MACE-MPA-0 (machine-learned potential) predicts that CdZnGe2O6 [R3] has a G_VRH of 42.85 GPa, a VRH Young's modulus of 112.0 GPa, an elastic stiffness c11 of 277.8 GPa, an elastic stiffness c12 of 116.1 GPa, an elastic stiffness c13 of 28.83 GPa and an elastic stiffness c33 of 106.2 GPa.
TPSS gives the titanium tin sulfide TiSnS4 [P-3m1] ((0001) plane strained biaxially by +2.4%, remaining dimensions unchanged) a direction-averaged hole mass mh (harmonic mean) of 0.724 m0.
GGA-PBEsol predicts that intermetallic WFe [Cmmm] (+1% uniaxial deformation along [001]) has a V/N of 13 Å3/atom.
GGA-PBEsol predicts that rhombohedral Ni3S2 (-1.6% uniaxial deformation along [11-20]) has a D(E) averaged from about 0.2 eV below to about 0.2 eV above EF of 0.385 states/eV per atom, an E(ε) − E(0) of 1.684 meV/atom and an applied uniaxial stress (σ > 0 for tension) of -2.524 GPa.
MEAM (force field) predicts that Co3Pd [P-3m1] (-3% uniaxial strain along [0001]) has an E(ε) − E(0) of 9.962 meV/atom and an applied uniaxial stress (σ > 0 for tension) of -8.713 GPa.
r²SCAN predicts that cubic CoGe (pressure: 8 GPa) has a lowest ω_opt(Γ) (< 0 if imaginary) of 149.8 cm⁻¹.
GGA-PBE predicts that the magnesium nickel arsenide Mg6Ni16As7 [Fm-3m] has a V/N of 13 Å3/atom.
DFT-LDA predicts that intermetallic Ag5Cu2Sn5 [P3m1] has a V/N of 19 Å3/atom.
GGA-PBE gives the hafnium niobium tungsten oxide HfNbW2O8 [C2/m] a ΔHf of -2.3 eV per atom.
r²SCAN gives 4H-SiC [P6_3mc] a V/N of 10 Å3/atom. Measurements on SiC (R3m) find a volume of 10.33 Å³/atom (diffraction).
DFT-LDA predicts that Li4WO4 [I4/mmm] has a V/N of 10 Å3/atom.
GGA-PBE gives a sheet of ScVTe10 (-1.6% biaxial strain in its plane) an avg. NN distance rNN of 2.844 Å, a distance between the outermost atomic planes of 5.345 Å, a shortest V–neighbor distance in the first coordination shell of 2.816 Å and a longest V–neighbour distance in the first coordination sphere of 2.852 Å.
DFT-LDA gives C2 Si1 Ti1 [P6_3mc] (remark: doubtful) a direction-averaged hole mass mh (harmonic mean) of 1.567 m0.
EAM (force field) gives intermetallic W5Ta [Cmmm] a G_VRH of 137.5 GPa and a VRH Young's modulus of 355.8 GPa.
MACE-MPA-0 (machine-learned potential) predicts that Mn2Fe2N [Pmma] has a V/N of 10 Å3/atom.
GGA-PBE predicts that the gallium aluminum oxide GaAlO3 [Cm] has a direction-averaged hole mass mh (harmonic mean) of 3.711 m0.